DFT results

| crystal | symmetry | case | method | calculated band gap [eV] | experiment |
|---|---|---|---|---|---|
| trigonal Sn5GeC6 | No. 157 | - | HSE06@PBE | 2.05 | - |
| TiSe | Pnma | (010) surface, 6.8 Å film | PBEsol | 0.00 | - |
| CdSr | - | (110)-cut slab, around 11 Å in thickness | optB88-vdW | 0.00 | - |
| rhombohedral PdFe(10-10) surface | No. 166 | thickness t = 5.4 Å | PBEsol | 0.00 | - |
| GaSc3N4 | Cmmm | - | PBEsol | 0.47 | - |
| monoclinic Na3AsS2Se2 | No. 4 | - | HSE06+D3(BJ) | 1.80 | - |
| GeBiSbSe4 | - | 2D slab | PBEsol | 0.63 | - |
| portlandite CaH2O2 | - | 2D slab, 3-layer slab | r2SCAN+D3(BJ) | 4.48 | - |
| CsCl-type RuSc(110) surface | - | thickness t = 13.6 Å | PBEsol | 0.00 | - |
| tetragonal ordered Zr0.5Ti0.5O2 | No. 119 | - | HSE03 | 3.53 | Zr0.5Ti0.5O2 (alloy, Pbcn): band gap 3.65 eV (diffuse reflectance at room temperature) |
| anti-CdI2-type Ti2O(10-11) surface | - | thickness t = 11.4 Å | PW91 | 0.00 | - |
| hexagonal CaKCO3F(11-20) surface | No. 187 | thickness t = 5.2 Å | HSE06 | 5.39 | - |